Computed values

Within HISS, NiAs-type NbS (+3% biaxial strain in the (10-10) plane, other dimensions held) is found to have a D(E) averaged from about 0.2 eV below to about 0.2 eV above EF of 0.519 states/eV per atom, a mean Fermi speed of 7.220 10⁵ m/s, a ΔE vs. the undeformed cell of 39.50 meV atom⁻¹ and a mean in-plane stress σ∥ (positive = tensile) of 13.04 GPa.

Mg3CdS3Se (Cm) was studied in DFT-r2SCAN, where its mean electronic dielectric constant ε∞ equals 4.263 and its static refractive index n(0) averaged over directions equals 2.065.

trigonal CaAg2Se2 (P-3m1, No. 164) was studied in PET-MAD-S 1.6 (machine-learned potential), where its formation energy per atom equals -1.0 eV per atom.

Within r²SCAN+D4, orthorhombic Cs2MgI3Cl (Immm, No. 71) is found to have a static dielectric constant of 8.

tetragonal W3Mo3Rh2 (P-4m2, No. 115) was studied in DFT-PBEsol, where its bulk modulus equals 296 GPa.

tetragonal MgAc2O4 (I4/mmm, No. 139) was studied in DFT-PBEsol, where its cell volume per atom equals 14 A^3/atom.

MoTeS4 (P2/m) was studied in optB88-vdW, where its D(E) averaged from about 0.2 eV below to about 0.2 eV above EF equals 0.378 states/eV per atom, its DOS spin polarization near EF equals 46.13 % and its maximum site-projected spin moment equals 1.681 μB.

tetragonal WTiGeSi3 (P4/mmm, No. 123) was studied in PET-OMAD-S (machine-learned potential), where its formation energy per atom equals -0.4 eV per atom.

trigonal HfCrSi2C4 (P3m1, No. 156) (on the lattice of HfTaSi2C4) was studied in DFT-PBEsol, where its maximum site-projected spin moment equals 1.717 μB.

Within LAK, rhombohedral Ta2Nb3W (R-3m, No. 166) is found to have a D(E) averaged from about 0.2 eV below to about 0.2 eV above EF of 0.283 states/eV per atom.

tetragonal Pd3PtAg2Ga2 (I4mm, No. 107) was studied in SevenNet-l3i5 (machine-learned potential), where its polycrystalline transverse sound velocity equals 1.619 km/s and its Debye temperature from elastic constants equals 217.0 K.

Within BEEF-vdW, cubic Sr2LuPO6 (Fm-3m, No. 225) (started as Fm-3m) is found to have a cell volume per atom of 12 A^3/atom.

tetragonal LaRhGe (I41md, No. 109) was studied in DFT-r2SCAN, where its formation energy per atom equals -1.0 eV per atom.

Within DFT-PBEsol, orthorhombic BaSn3Te4 (Cmmm, No. 65) (remark: doubtful: the gap is so narrow that the bands may be inverted) is found to have an electron band mass of 0.10 m₀.

Within HISS+SOC, Cu3Au-type Pt3Pb (remark: without LO-TO splitting) is found to have a top zone-centre optical mode of 161 cm^-1.

hexagonal LiO (P63/mmc) (+1.6% biaxial strain in the (0001) plane, other dimensions held) was studied in DFT-r2SCAN, where its computed direct band gap equals 2.810 eV. When unstrained LiO (P63/mmc) is measured, the optical gap is 3.0 eV (powder, 295 K, UV/Vis diffuse reflectance).

C54 NbSi2 (Fddd, No. 70) was studied in DFT-PBEsol, where its density equals 5.719 g/cm^3, its average nearest-neighbor distance equals 2.545 Å, its a-axis length equals 4.774 Å, its b-axis lattice constant equals 8.384 Å, its c lattice constant equals 8.653 Å and its average nearest-neighbor distance at the 10-coordinate Nb site equals 2.705 Å. Experiment gives NbSi2 (P6222) a density of 5.7 g/cm³ (X-ray).

Within DFT-PBEsol, trigonal Sc2PdGa3 (P3m1, No. 156) (remark: without LO-TO splitting) is found to have a top zone-centre optical mode of 242 cm^-1.

hexagonal SrCdOTe (P63mc, No. 186) (on the lattice of SrZnOTe) was studied in DFT-r2SCAN, where its average nearest-neighbor distance equals 2.344 Å and its mean first-shell distance at the Cd site equals 2.092 Å.

Within DFT-PBEsol, monoclinic AuGaSeS (C2, No. 5) is found to have a bulk modulus of 32 GPa.

Within r²SCAN+D3(BJ), orthorhombic Mg2OS (Pmmn, No. 59) (+1.6% biaxial strain in the (001) plane) is found to have a ΔE vs. the undeformed cell of 4.593 meV atom⁻¹ and a mean in-plane stress σ∥ (positive = tensile) of 3.430 GPa.

TiTaRuAl3 (Amm2) was studied in HSEsol, where its D(E) averaged from about 0.2 eV below to about 0.2 eV above EF equals 0.451 states/eV per atom.

Within PET-OMat-S (machine-learned potential), FeB-type MnB (Pnma) (-2% biaxial strain in the (100) plane) is found to have a ΔE vs. the undeformed cell of 9.889 meV atom⁻¹ and a mean in-plane stress σ∥ (positive = tensile) of -9.499 GPa.

Within r²SCAN+SOC, tetragonal Mo2Si (I4/mcm, No. 140) is found to have a cell volume per atom of 14 A^3/atom.